Measurements on Pt (Fm-3m) find a work function of 5.65 eV (photoelectric effect and contact potential difference). LDA on rescaled PBEsol geometries predicts that the (221) surface of Pt (Fm-3m) (unreconstructed, vicinal to (111)) (remark: not checked against measurements) has a work function of 5.8 eV. r2SCAN+rVV10 predicts that Au-alloyed Al(111), with a top-layer Au fraction of 0.25 (remark: the added element's arrangement is assumed) has a work function of 4.1 eV. DFT-r2SCAN predicts that a Pd2Al3(11-20) slab (P-3m1, No. 164) (D513 structure, 16.9 Å slab, relaxed in the 1×1 cell, cut between atomic planes 2.11 Å apart, with Pd and Al outermost on both sides) has a work function of 4.8 eV. Experiment gives Co (fcc, Fm-3m) a work function of 5 eV. r2SCAN+rVV10 on rescaled PBEsol geometries gives a Co(221) slab (Fm-3m, No. 225) (non-reconstructed, misoriented from the (111) plane) (remark: not checked against measurements) a work function of 4.8 eV. As measured, W (bcc, Im-3m) has a work function of 4.55 eV. r2SCAN+rVV10 on rescaled PBEsol geometries gives the (312) surface of W (Im-3m) (unreconstructed, vicinal to (211)) (remark: not checked against measurements) a work function of 4.5 eV. As measured, TiN (Fm-3m) has a work function of 4.6 eV. RPBE on rescaled PBEsol geometries gives a TiN(243) slab (Fm-3m, No. 225) (unreconstructed, vicinal to N-terminated (111), second-lowest-energy step-edge termination (PBEsol, midway chemical potentials), least-coordinated atom N with 2 neighbours, stoichiometric) (remark: not checked against measurements) a work function of 6.2 eV. As measured, Ir (fcc, Fm-3m) has a work function of 5.42 eV (single crystal, (110) face, field emission retarding potential). DFT-r2SCAN predicts that an Ir(110) slab (Fm-3m, No. 225) (slab t = 16.3 Å, (1×1) relaxed, layer spacing at cut d = 1.36 Å) (remark: r2SCAN probably overstates the clean faces' magnetism) has a work function of 5.0 eV. As measured, Mo (bcc, Im-3m) has a work function of 4.3 eV (approximate). DFT-r2SCAN gives a Mo(210) slab (Im-3m, No. 229) (15.5 Å thick slab, stepped cut, 3.15 × 14.09 Å surface cell) (remark: r2SCAN probably overstates the clean faces' magnetism) a work function of 4.1 eV.